Simulation summary

compound	symmetry	case	method	calculated band-gap energy [eV]	observed
(110) IrMo surface	P4/mmm, tetragonal	3.9 Å thick film	SCAN+rVV10	0.00	bulk IrMo (Pmma): band gap 0 eV (a metal, no gap)
(10-10) AsPt surface	P63/mmc, hexagonal	13.4 Å thick film	HSE	0.00	-
Nb3Ni4Ti	I4mm, tetragonal	-	TM	0.00	-
(100) Ag2Ca3 surface	P4/mbm, tetragonal	8.0 Å thick film	HSE12s+SOC	0.00	-
Na2LiBa3SbBi2	Amm2	-	GGA-PBEsol	0.60	-
(110) MoRh2Ti3 surface	P4/mmm, tetragonal	6.6 Å thick film	vdW-DF3-opt1	0.00	-
NaVF4	P21/c	(001) surface, 3.7 Å film	r²SCAN	1.62	-
(110) Ag2HfTi surface	P4mm, tetragonal	7.1 Å thick film	r²SCAN	0.00	-
(100) AuRb3Sn4 surface	Pmmn, orthorhombic	14.1 Å thick film	HSE	0.88	-
(10-10) Co3Fe2Ge surface	P-3m1, trigonal	6.9 Å thick film	GGA-PBEsol	0.00	-
(100) In4Ir3Rh surface	I4/mmm, tetragonal	11.4 Å thick film	HSE	0.00	-
(010) BrCl2LiMg surface	P21/m, monoclinic	5.6 Å thick film	HSE	5.73	-
(110) Au4Cu5Pt surface	P4/mmm, tetragonal	7.9 Å thick film	r²SCAN	0.00	-
Ni2CuAl4	R3m	(11-20) surface, 4.1 Å film	DFT-LDA	0.00	-
CaMgAuAl	C2/m	-	TASK	0.00	-
silicon monosulfide	Cmc21, orthorhombic	2D form, thickness of 2 layers	HISS	1.22	-
(10-10) cesium auride oxide surface	P63/mmc, hexagonal	20.1 Å thick film	HSE	2.39	-
Zr3NbBi	C2/m	(100) surface, 10.9 Å film	GGA-PBEsol	0.00	-
AlCOY	R-3m, rhombohedral	-	GGA-PBEsol	0.54	-
(101) Ge3Ti4W surface	I4/mcm, tetragonal	11.3 Å thick film	EV93	0.00	-
AsCaCu	P-62m, hexagonal	-	MS1	0.00	-
(110) K3NbSe2Te2 surface	Fmm2, orthorhombic	8.1 Å thick film	r²SCAN	1.84	-
AgHgIS	P212121, orthorhombic	-	r²SCAN+D4	1.81	-
platinum diselenide	R-3m, rhombohedral	2D form, thickness of 3 layers	v2-sregTM	0.51	PtSe2 (1T, P-3m1): band gap 1.79 eV (monolayer, scanning tunneling spectroscopy)
Pd8Au3	-	(100) film, about 8 Å thick ({510} on the underlying cubic axes)	HSE	0.00	-
ZrTa5Ru6	P2/m	(001) surface, 13.6 Å film	HSE	0.00	-
(11-20) CInNbTa surface	P-6m2, hexagonal	6.3 Å thick film	HISS	0.00	-
TlCdBr3	Pnma	(001) surface, 7.6 Å film	HISS	4.68	-
rock-salt AgCl	Fm-3m	(001) surface, 10.9 Å film	DFT-LDA	0.84	bulk AgCl (Fm-3m): band gap 3.25 eV
trititanium aluminide	I4/mmm, tetragonal	-	HSE12s	0.00	Ti3Al (P63/mmc): band gap 0 eV (metallic, no gap)
zinc metatitanate	Cmc21, orthorhombic	-	HSE	4.12	ZnTiO3 (R-3): band gap 3.06 eV
S7Se3W5	Cm, monoclinic	2D form, thickness of 2 layers	rVV10	1.30	WS1.4Se0.6 (alloy, P63/mmc): optical gap 1.81 eV (1 layer, micro-photoluminescence peak)